First-principles data

formula; space group; experimental value; method; V/N [Å³/atom]
InP; P6̄m2, no. 187; InP (F-43m): volume 25.41 Å³/atom (diffraction); PBE; 22.1